PET-MAD-S 1.6 (machine-learned potential) gives HfZr2TiO8 (I-42m) (+1.6% uniaxial strain along [001]) a volume per atom of 11.1 Å³ per atom.
PBE predicts that CSi3 (P-3m1) has a volume per atom of 14.8 Å³ per atom.
r2SCAN predicts that Sc2GeHfO7 (Cm) has a volume per atom of 13.5 Å³ per atom.
PBE+D3(BJ) predicts that AlB7N8 (Pmm2) (at 2 GPa) has a volume per atom of 9.2 Å³ per atom.
LDA gives Si5C3Ge2 (Imm2) (at 3 GPa) a volume per atom of 13.9 Å³ per atom.
LDA predicts that SiGe (P6_3/mmc) has a volume per atom of 17.4 Å³ per atom.
PET-OMat-S (machine-learned potential) gives PbSi4C5 (R3m) a volume per atom of 11.9 Å³ per atom.
PBE gives niobium nitride (Fm-3m) a volume per atom of 11.0 Å³ per atom. As measured, it has a volume of 10.47 Å³/atom (diffraction).
rev-vdW-DF2 predicts that GaB5N3P3 (P3m1) has a volume per atom of 13.5 Å³ per atom.
PET-OMat-S (machine-learned potential) predicts that Pt2Co3Si10 (R-3m) has a volume per atom of 14.2 Å³ per atom.
PBE predicts that Ga5P4As (Imm2) has a volume per atom of 21.4 Å³ per atom.
MACE-MPA-0 (machine-learned potential) predicts that intermetallic Au3Cu2Ag3 (P-4m2) (+1.5% biaxial strain in the (001) plane) has a volume per atom of 16.7 Å³ per atom.
PET-OMat-S (machine-learned potential) gives monoclinic cobalt diantimonide (P2_1/c) a volume per atom of 20.4 Å³ per atom.
r2SCAN+rVV10 predicts that GaBNAs (P-6m2) (at 1.5 GPa) has a volume per atom of 16.4 Å³ per atom.
PET-OMAD-S (machine-learned potential) predicts that SnHfSi2O8 (Imm2) (-0.8% biaxial strain in the (001) plane) has a volume per atom of 10.0 Å³ per atom.
LDA gives the cadmium zinc telluride CdZnTe2 (P3m1) a volume per atom of 30.5 Å³ per atom.
CHGNet 0.3.0 (machine-learned potential) predicts that the vanadium niobium oxide VNbO4 (Cmmm) has a volume per atom of 11.6 Å³ per atom.
SevenNet-0 (machine-learned potential) gives CdIn4As4S (R3m) (+0.5% biaxial strain in the (10-10) plane) a volume per atom of 29.2 Å³ per atom.
PBE+D3(BJ) predicts that WS3 (P4/nmm) (at 1.5 GPa) has a volume per atom of 26.9 Å³ per atom.
PBE gives Au2GaAl3 (Pmmm) (at 3 GPa) a volume per atom of 18.7 Å³ per atom.
PET-MAD-S 1.6 (machine-learned potential) predicts that TaW6 (I4/mmm) (-1.5% biaxial strain in the (001) plane) has a volume per atom of 15.9 Å³ per atom.
PBE predicts that the scandium indium aluminum nitride ScInAlN3 (Cm) (Cm order with 29% unlike pairs) has a volume per atom of 13.5 Å³ per atom.
PET-OMAD-S (machine-learned potential) predicts that the lead mercury telluride PbHgTe2 (R-3m) (at 3 GPa) has a volume per atom of 28.4 Å³ per atom.
optB88-vdW gives IrTe2 (P-3m1) (+3% biaxial strain in the (0001) plane) a volume per atom of 27.1 Å³ per atom. In the lab, unstrained IrTe2 (C2) shows a volume of 23.77 Å³/atom (100 K, diffraction).